First-principles data

Compound & Space group & Case & Functional & Remark & Result & experiment \\
\hline
Sr3SeTe2 & P-3m1, No. 164 & - & PBEsol & - & bulk modulus 38 GPa & - \\
Cu2InGaSe3S & P1, No. 1 & - & PBEsol & - & bulk modulus 70 GPa & - \\
SrAl2SiSn & P3m1, No. 156 & - & HSE06 & - & formation energy -0.28 eV/atom & - \\
Mg2TaCu & I4/mmm & - & PBEsol & - & resistivity at 300 K 31.1 μΩ cm & - \\
B19 WIr & - & -2.25% biaxial strain in the (010) plane & SevenNet-0 (machine-learned potential) & - & volume 15.0 Å³/atom & unstrained WIr (Pmma): volume 14.78 Å³/atom (diffraction) \\
MgPtCuIn & F-43m, No. 216 & - & PBEsol+SOC & - & lowest optical phonon at the zone centre (negative if imaginary) 87.37 cm⁻¹ & - \\
CsMg4PAs2 & P4/mmm, No. 123 & at 4.5 GPa & r2SCAN & without LO-TO splitting & highest zone-center phonon 347 cm-1 & - \\
La3Bi2Te & Immm, No. 71 & - & r2SCAN & - & lattice constant a 4.676 Å; lattice constant b 6.604 Å; lattice constant c 14.01 Å; density 7.387 g/cm³; mean distance to the nearest neighbour 3.294 Å & - \\
SrMg5N2Sb2 & I4/mmm & - & LDA & - & formation energy -0.80 eV/atom & - \\
HfNb2N3 & P-6m2, No. 187 & - & HSE06 & - & volume 10.8 Å³/atom & - \\
Cs2AgInCl6 double perovskite & Fm-3m & - & r2SCAN & - & mean electronic relative permittivity 3.371; long-wavelength refractive index (mean over directions) 1.836; birefringence (extraordinary less ordinary index) 0.000 & - \\
Y2SiC2N6 & C2/m, No. 12 & - & PET-OMat-S (machine-learned potential) & - & highest zone-centre vibration of the computed cell 2019 cm⁻¹ & - \\
Mg2GeO4 & Imma, No. 74 & at 12 GPa & r2SCAN & - & static dielectric constant 7.4 & - \\
Mg2HfGe3O10 & Cm, No. 8 & - & HSE06 & doubtful: it includes the strain energy of another functional's geometry & energy of mixing from MgGe2O5 and MgHf2O5 in the Cmcm structure 31.62 meV/atom & - \\
Rh2InSn & P4/mmm, No. 123 & - & LAK & - & calculated band gap 0.00 eV & - \\
GaAsO4 & I41/amd & - & r2SCAN & - & lowest optical phonon at the zone centre (negative if imaginary) -53.13 cm⁻¹; mean electronic relative permittivity 3.961; long-wavelength refractive index (mean over directions) 1.990 & - \\
CeSH & P63/mmc, No. 194 & - & r2SCAN & - & formation energy -1.73 eV/atom & - \\
Si & Cmmm, No. 65 & - & r2SCAN & - & density of states within about 0.4 eV of the Fermi level 0.342 states/eV per atom; highest zone-centre vibration of the computed cell 343.8 cm⁻¹ & - \\
BiSb3Se2Te4 & Pm, No. 6 & - & r2SCAN+rVV10 & doubtful: it includes the strain energy of another functional's geometry & formation energy -0.23 eV/atom & - \\
Hg5Se2Te3 & R3m & +0.75% uniaxial strain along [1-100] & PBEsol & - & volume 32.2 Å³/atom & - \\
BeHgCdTe3 & Imm2, No. 44 & - & PBEsol & - & transverse speed of sound in a polycrystal 1.678 km/s; elastic Debye temperature 180.6 K & - \\
Cs2AgGaF6 & Fm-3m, No. 225 & - & PBEsol & - & mean electronic relative permittivity 2.729; long-wavelength refractive index (mean over directions) 1.652; birefringence (extraordinary less ordinary index) 0.000 & - \\
Cs2AuBr & P4/mmm & - & r2SCAN & - & calculated smallest direct gap 3.150 eV & - \\
LaGaSe2 & Pmn21, No. 31 & - & HISS & - & bulk modulus 60 GPa & - \\